Task: estimate the GGA-PBEsol result for CaMgPb2P4 (I-4) (3 + 3 superlattice).
Answer: E_form -0.12 eV atom⁻¹

Task: estimate the r2SCAN meta-GGA result for TaNb2In (P2/m) (SL with (m, n) = (1, 1)).
Answer: E_form 0.19 eV atom⁻¹

Task: estimate the r2SCAN meta-GGA result for Nb6TeS (F4132) (2 + 2 superlattice).
Answer: E_form -0.21 eV atom⁻¹

Task: estimate the PET-OMat-S (machine-learned potential) result for NbW5 (C2/m).
Answer: E_form -0.04 eV atom⁻¹

When IrGa (Pm-3m) is measured, the formation enthalpy is -0.4488 eV/atom (298 K, direct synthesis calorimetry).
Q: What does GGA-PBEsol give for IrGa (Pnma)?
A: The E_form is -0.29 eV atom⁻¹.

Task: estimate the RPA@r2SCAN result for ZrNbVMn (P4/mmm) (1 + 1 superlattice).
Answer: E_form 0.03 eV atom⁻¹

Q: What does WC give for BeHgSiGeAs4 (I-4) (1 + 1 superlattice) (remark: doubtful: it includes the strain energy of another functional's geometry)?
A: The E_form is -0.06 eV atom⁻¹.

Q: What does optPBE-vdW give for AuAlZn (P4/mmm) (SL with (m, n) = (4, 4))?
A: The E_form is -0.30 eV atom⁻¹.

Task: estimate the GGA-PBEsol result for D022 VNi3 (I4/mmm).
Answer: E_form -0.27 eV atom⁻¹

Q: What does vdW-DF3-opt2 give for a 2D sheet of TaSe2 (remark: doubtful: it includes the strain energy of another functional's geometry)?
A: The E_form is -0.74 eV atom⁻¹.

Q: What does r2SCAN meta-GGA give for BaPtGaGe2 (I4mm)?
A: The E_form is -0.70 eV atom⁻¹.

Task: estimate the r2SCAN meta-GGA result for Nb4Co4InGa (Pmc21) (2 + 2 superlattice).
Answer: E_form -0.13 eV atom⁻¹

Task: estimate the rev-vdW-DF2 result for SnZnTeSe (P3m1).
Answer: E_form -0.29 eV atom⁻¹

Task: estimate the rSCAN result for TiCoSi (Pnma) (remark: doubtful: it includes the strain energy of another functional's geometry).
Answer: E_form -0.78 eV atom⁻¹

Task: estimate the r2SCAN+D3(BJ) result for In2SeSH2 (Pm) (SL with (m, n) = (2, 2)).
Answer: E_form -0.45 eV atom⁻¹

As measured, VB (Cmcm) has a formation enthalpy of -138.49 kJ/mol, or -0.71768 eV/atom (298 K).
Task: estimate the GGA-PBEsol result for CrB-type VB (Cmcm).
Answer: E_form -0.89 eV atom⁻¹

Experimentally, Nb2C (Mo2C type, hexagonal, P63/mmc) has a formation enthalpy of -190 kJ/mol, or -0.6564 eV/atom (298 K).
Task: estimate the r2SCAN+SOC result for Nb2C (P-3m1) (remark: doubtful: it includes the strain energy of another functional's geometry).
Answer: E_form -0.62 eV atom⁻¹

Q: What does AM05 give for La4MgAgPb2 (P4/mmm) (1 + 1 superlattice)?
A: The E_form is -0.41 eV atom⁻¹.

Task: estimate the r2SCAN meta-GGA result for HfTiFe8Zn2 (P-4m2) (SL with (m, n) = (2, 2)) (remark: doubtful: it includes the strain energy of another functional's geometry).
Answer: E_form -0.03 eV atom⁻¹

In the lab, MgGeO3 (phase not stated) shows a formation enthalpy of -1208.3 kJ/mol (298 K).
Q: What does r2SCAN meta-GGA give for post-perovskite MgGeO3 (Cmcm)?
A: The E_form is -2.26 eV atom⁻¹.

Task: estimate the vdW-DF-cx result for BaSr2TeS2 (Cc) (remark: doubtful: it includes the strain energy of another functional's geometry).
Answer: E_form -2.24 eV atom⁻¹

Task: estimate the SevenNet-0 (machine-learned potential) result for Ir2Co3Ni3 (Pmm2) (SL with (m, n) = (1, 1)).
Answer: E_form 0.05 eV atom⁻¹

Q: What does r2SCAN+rVV10 give for NbTaCo3Ag (R3m) (remark: doubtful: it includes the strain energy of another functional's geometry)?
A: The E_form is 0.31 eV atom⁻¹.

Task: estimate the PET-OMAD-S (machine-learned potential) result for In2GaAlAs4 (Cm).
Answer: E_form -0.26 eV atom⁻¹